First-principles data

1. body-centered tetragonal Sn in I4/mmm, no. 139, -2.4% uniaxial strain along [100]: DFT (r2SCAN) cell volume per atom 26.9 Å3/atom; vs lab value: unstrained Sn (I4/mmm): volume = 29.51 Å³/atom (diffraction)
2. Y2InGaO6 in P-6m2, no. 187: DFT (PBEsol) cell volume per atom 13.2 Å3/atom
3. Ta2NbCo9 in P-3m1, no. 164, at 10 GPa: DFT (r2SCAN) cell volume per atom 11.3 Å3/atom
4. Pb4SnS5 in I4/mmm, no. 139, at 8 GPa: r2SCAN+rVV10 cell volume per atom 23.2 Å3/atom
5. Ga2Al5As5Sb2 in R3m, no. 160: DFT (LDA) cell volume per atom 24.1 Å3/atom
6. PtRuGeSi in Pm, no. 6: SevenNet-l3i5 (machine-learned potential) cell volume per atom 15.2 Å3/atom
7. LiBa2LaTi4O12 in I4/mmm, no. 139: DFT (LDA) cell volume per atom 11.7 Å3/atom
8. Mo2C in Pbcn, no. 60, -3% uniaxial strain along [100]: DFT (PBE) cell volume per atom 12.4 Å3/atom
9. SnGeTe2 in Pm, +3% biaxial strain in the (001) plane: PET-OMat-S (machine-learned potential) cell volume per atom 33.1 Å3/atom
10. TaNbCN in P3m1, no. 156, +0.5% biaxial strain in the (0001) plane: DFT (PBE) cell volume per atom 11.0 Å3/atom
11. Fe2Co4PbSi in R-3m, no. 166, +0.5% biaxial strain in the (0001) plane: PET-OMat-S (machine-learned potential) cell volume per atom 12.7 Å3/atom
12. Si4Ge3C in P-43m, no. 215: GFN1-xTB (tight binding) cell volume per atom 19.5 Å3/atom
13. Na4AsI in I4/mmm: PET-OMAD-S (machine-learned potential) cell volume per atom 31.1 Å3/atom
14. gamma-CuI in F-43m, no. 216, at 2 GPa: PBEsol+U cell volume per atom 25.9 Å3/atom; vs lab value: CuI (F-43m) at ambient pressure: volume = 27.74 Å³/atom (diffraction)
15. SiSn in I-4m2, no. 119, at 6 GPa: PET-OMAD-S (machine-learned potential) cell volume per atom 19.7 Å3/atom
16. Mo2SeTe3 in Pm, no. 6, +2% biaxial strain in the (001) plane: rev-vdW-DF2 cell volume per atom 24.7 Å3/atom
17. Li2PdIn in F-43m, no. 216: MACE-MPA-0 (machine-learned potential) cell volume per atom 16.6 Å3/atom
18. In4P3As in Cm, no. 8: DFT (PBEsol) cell volume per atom 26.1 Å3/atom
19. ZnCo2S4 in Fd-3m: PET-MAD-S 1.6+D3(BJ) (machine-learned potential) cell volume per atom 15.4 Å3/atom
20. GeSiO4 in P321, no. 150, +2% uniaxial strain along [0001]: rigid-ion Morse (force field) cell volume per atom 18.3 Å3/atom
21. NbW2ReS8 in Pmm2, no. 25: GFN1-xTB (tight binding) (remark: doubtful: it relaxed to a cell whose proportions differ from the given one's by over 8%) cell volume per atom 16.5 Å3/atom
22. Ba2RuNbO6 in P4/mmm, no. 123, +2% uniaxial strain along [110]: DFT (PBEsol) cell volume per atom 13.2 Å3/atom
23. In2SbAs in I-42d, no. 122: DFT (PBEsol) cell volume per atom 31.1 Å3/atom
24. Cu2ZnSnS4 in I-4, no. 82, -2.25% uniaxial strain along [001]: DFT (PBEsol) cell volume per atom 19.3 Å3/atom; vs lab value: unstrained Cu2ZnSnS4 (I-4): volume = 20.02 Å³/atom (293 K, diffraction)
25. HgMg2Se3 in P-3m1, no. 164: RPBE cell volume per atom 23.0 Å3/atom
26. TiWN2 in P-6m2, no. 187, at 4 GPa: DFT (r2SCAN) cell volume per atom 9.7 Å3/atom
27. Ge5Sn in Imm2, no. 44: LAK cell volume per atom 26.3 Å3/atom
28. CaTi2O5 in Pmmn, no. 59: DFT (PBE) cell volume per atom 13.4 Å3/atom
29. SnCSi6 in R3m, no. 160, +1.5% biaxial strain in the (0001) plane: DFT (PBE) cell volume per atom 19.5 Å3/atom
30. Ga3ScO6 in Cm, no. 8: DFT (PBEsol) cell volume per atom 10.6 Å3/atom
31. rhombohedral Al4C3, +3% biaxial strain in the (0001) plane: WC cell volume per atom 12.2 Å3/atom; vs lab value: unstrained Al4C3 (R-3m): volume = 11.42 Å³/atom (diffraction)
32. KPb2PI2 in P-6m2, no. 187, at 2 GPa: DFT (PBE) cell volume per atom 34.0 Å3/atom